DFT results

MgBa2AsP (Cmc2_1, no. 36) by HSE → complexity factor of the holes in HSE06 1.0, hole mass in HSE06, in the lightest direction 0.42 mₑ, hole mass in HSE06, in the heaviest direction 1.57 mₑ, least vertical distance from the holes' band to the next, near its edge, in HSE06 0.08 eV, assured complexity factor of the holes in HSE06 1.0, assured density-of-states mass of the holes in HSE06 0.74 mₑ
Cd2SnGeP4 (I-4) by r²SCANh → magnetic moment 0.00 μB per atom
SnGa2MgAs4 (I-42m, no. 121) by r²SCAN+rVV10 → density 4.87 g/cm³, energy above competing phases 24 meV/atom, cohesive energy 3.35 eV/atom
Bi2Pb2Po2S3(0001) surface (P-3m1, no. 164) by HSE06, as a correction to r²SCAN+rVV10 → ionisation energy by HSE06 at the most stable face 4.78 eV, electron affinity by HSE06 4.16 eV
InSbO4 (indium antimonate) (P2/c, no. 13), ISPIN = 1 by r²SCAN → density 6.89 g/cm³, cohesive energy 4.43 eV/atom; vs expt.: InSbO4 (tetragonal, P42/mnm): density 6.89 g/cm³ (calculated from lattice parameters)
beta-elemental tantalum(310) surface (P4_2/mnm, no. 136) by GGA-PBEsol → surface energy 2.81 J/m²; vs expt.: Ta (Im-3m): mean surface energy 2.5 J/m² (at the melting point)
CrFeTeO6 (P4_2nm, no. 102), neutral Cr vacancy (VCr), chromium-rich environment by r²SCAN+U → formation energy 9.75 eV
Ba4CaMnSi8B4O28 (Fmm2) by PBE0 (remark: the magnetic order is undecided) → magnetic moment 0.11 μB per atom
Be15Ge16SbP32 (P-4, no. 81) by HSE → formation energy -0.27 eV per atom
RbTmW2O8 (P-1) by HSE (remark: 4f levels left out) → calculated least direct gap 5.14 eV
Ta2Ni4O9(110) surface (Pbcn, no. 60) by r²SCAN → surface energy 1.21 J/m²
Zn8Cu4Li (I4/mmm, no. 139) by r²SCAN+rVV10 → formation energy -0.12 eV per atom
BiRhLi (P4/nmm, no. 129) by r²SCAN → bulk modulus 51 GPa
Sr4Bi2O (I4mm), interstitial Ag by r²SCAN+rVV10, against HSE06's band edges → defect's donor level, below the conduction-band bottom 0.05 eV, defect's deepest level, from the nearer band edge 0.05 eV
Y4Al2O9 (P21/c) by HSE → calculated band gap 6.04 eV
MgBr2 (magnesium dibromide) (R-3m, no. 166) by r²SCAN+rVV10 → formation energy -1.71 eV per atom; vs expt.: MgBr2 (P-3m1): formation enthalpy -524.2 kJ/mol, or -1.811 eV/atom (powder, 298 K, solution calorimetry)